Calculated properties

Task: estimate the DFT (PBEsol) result for Mo2Re2FeCoGa2 [P-4m2, #115].
Answer: volume per atom 14 Å3/atom

Q: What does DFT (PBEsol) give for Ca2Ti2As2OCl2 [I4/mmm] (+1.5% biaxial strain in the (001) plane, other dimensions held)?
A: The mean nearest-neighbour distance is 2.514 Å, the smallest first-neighbour distance of arsenic is 2.724 Å and the distance from As to its farthest first-shell neighbor is 2.724 Å.

Q: What does HSE12 give for vanadium palladium arsenide (VPd5As) [P4/mmm, #123] (remark: doubtful: the cell isn't fully relaxed)?
A: The net magnetic moment μ is 0.3 μB per atom.

Task: estimate the HISS result for Sb2CrO2S3 [I4/mmm] (spins alternating (001) planes) (remark: doubtful: it includes the strain energy of another functional's geometry).
Answer: energy relative to the FM-initialized state 8.22 meV per Cr atom

Task: estimate the r2SCAN+D4 result for simple hexagonal Si [P6/mmm] (started as Cmcm).
Answer: volume per atom 15 Å3/atom
Experiment gives Si (Fd-3m) a volume of 20.02 Å³/atom (298 K, diffraction).

Q: What does EAM (force field) give for W5Co intermetallic [Cmmm, #65] (-1.5% uniaxial strain parallel to [100])?
A: The volume per atom is 15 Å3/atom.

Q: What does DFT (r2SCAN) give for palladium tin antimonide (Pd4SnSb) [P4mm, #99] (in the Ag4SnSb lattice)?
A: The electronic density of states near the Fermi level (within about 0.2 eV) is 0.490 states/eV per atom.

Task: estimate the r2SCAN+D3(BJ) result for TaW2SnS8 [P3m1] (+2% uniaxial strain along [11-20]).
Answer: volume per atom 20 Å3/atom

Task: estimate the hybrid DFT (HSE06) result for K2PdHg2Cl8 [C2/m].
Answer: computed direct band gap 3.480 eV and orientationally averaged effective hole mass (harmonic average) 2.853 m_e

Q: What does DFT (PBEsol) give for scandium zirconium tantalum oxide (ScZrTaO6) [P-31c, #163] (in the ScTiTaO6 lattice)?
A: The orientationally averaged effective hole mass (harmonic average) is 1.082 m_e, the modulus of rigidity (Hill average) is 92.69 GPa, the Young's modulus (Voigt–Reuss–Hill average) is 245.7 GPa, the C11 is 416.4 GPa and the C12 is 242.5 GPa.

Task: estimate the hybrid DFT (HSE06) result for Lu2AsBi [P4/nmm, #129].
Answer: computed band gap Eg 0.0 eV

Q: What does r2SCAN+rVV10 give for Ge2Bi2S5 [P-3m1] (+1.2% biaxial strain in the (0001) plane)?
A: The computed direct band gap is 0.774 eV.

Q: What does hybrid DFT (HSE06) give for Sr3Ca3Sn10 [C2]?
A: The electronic density of states near the Fermi level (within about 0.4 eV) is 0.336 states/eV per atom.

Task: estimate the DFT (r2SCAN) result for Hf2Ti2PdCu intermetallic [Cmmm, #65] (-2.4% equibiaxial strain in (001)).
Answer: distance from Cu to its farthest first-shell neighbor 3.062 Å and strain perpendicular to the (001) plane 2.822 %

Task: estimate the DFT (PBEsol) result for Hg2Cd6S7Se [P3m1, #156] (-1% equibiaxial strain in (11-20)).
Answer: strain energy 1.220 meV atom⁻¹ and half-trace of the in-plane stress tensor (compression negative) -0.747 GPa

Task: estimate the DFT (LDA) result for Cr4Zn2CP [P-3m1].
Answer: electronic density of states near the Fermi level (within about 0.2 eV) 1.021 states/eV per atom

Task: estimate the vdW-DF-cx result for aluminum molybdenum carbide (Al3MoC4) [R-3m, #166] (in the Ti3MoC4 lattice).
Answer: electronic density of states near the Fermi level (within about 0.2 eV) 0.404 states/eV per atom

Q: What does MACE-MPA-0 (machine-learned potential) give for ZnAlNSe [R3m]?
A: The C44 is 34.94 GPa, the Hill-averaged Poisson ratio is 0.329, the isotropic aggregate VP is 5.601 km s⁻¹, the vt (polycrystal) is 2.829 km s⁻¹ and the Debye temperature from elastic constants is 377.1 K.

Q: What does hybrid DFT (HSE06) give for Li2PbSnS2Se2 [P2, #3] (+1.5% biaxial strain parallel to (001), zero out-of-plane strain)?
A: The mean nearest-neighbour distance is 2.519 Å, the smallest first-neighbour distance of sulfur is 2.394 Å and the distance from S to its farthest first-shell neighbor is 2.511 Å.

Task: estimate the DD-PBE0 result for gallium aluminum phosphide (GaAl2P3) [Cc, #9] (+1% uniaxial strain parallel to [100]).
Answer: computed band gap Eg 2.2 eV

Task: estimate the mBJ result for Cd3HgTe4 [Pmm2].
Answer: orientationally averaged effective hole mass (harmonic average) 0.246 m_e

Task: estimate the MACE-MPA-0 (machine-learned potential) result for InAl2B2Sb4P [Imm2, #44] (remark: without LO-TO splitting).
Answer: maximum zone-center phonon frequency (no LO-TO splitting) 440 cm⁻¹

Q: What does DFT (r2SCAN) give for Al5GaN5As [P1] (+1.2% biaxial strain in the (001) plane)?
A: The volume per atom is 12 Å3/atom.

Task: estimate the r2SCAN-L result for platinum indium germanide (Pt5InGe) [P4/mmm, #123].
Answer: volume per atom 17 Å3/atom